First-principles data

QSGW with the vertex predicts that half-Heusler LiZnP (at the r2SCAN geometry) has a calculated band gap of 2.16 eV. As measured, it has a band gap of 2.04 eV (optical measurement at room temperature).